DFT results

| crystal | space group | system | theory | remark | result | lab value |
|---|---|---|---|---|---|---|
| CoCrSi2 | P21 | (001) surface, 13.6 Å film | PET-OMat-S (machine-learned potential) | - | surface formation energy 2.10 J/m2 | - |
| Rh₂Al₉ | - | thin film exposing the (001) face, about 9 Å thick, with Pt for the outermost Al | LDA | - | calculated Eg 0.00 eV | - |
| ZnSnN2 | P3m1 | (11-20) surface, 5.1 Å film | RPBE | - | VBM depth below vacuum 4.98 eV | - |
| 3R-MoSSe | - | atomically thin sheet, 2 layers | MS2 | - | calculated lowest direct band-gap energy E_dir 0.923 eV | - |
| sodium chloride | I4/mmm, no. 139 | - | GGA-PBEsol | - | cell volume per atom 22.2 Å^3/atom | NaCl (Fm-3m): volume 22.43 Å³/atom (298 K, diffraction) |
| Ti2TaNbC4 | R3m | neutral Nb-on-Ti antisite (site 2 of 2), 32-atom cell | GGA-PBEsol | - | mean density of states in a window of roughly ±0.4 eV centred on EF 0.305 states/eV per atom | - |
| (112̄0)-oriented CoFe surface | P6̄m2, no. 187 | 5.0 Å film | r²SCAN | doubtful: it includes the strain energy of another functional's geometry | surface formation energy 2.02 J/m2 | - |
| SnBiSbSe₄ | R3m, no. 160 | neutral Se_Sn, 28-atom cell, from the pure elements | rev-vdW-DF2 | - | ΔEf 1.65 eV | - |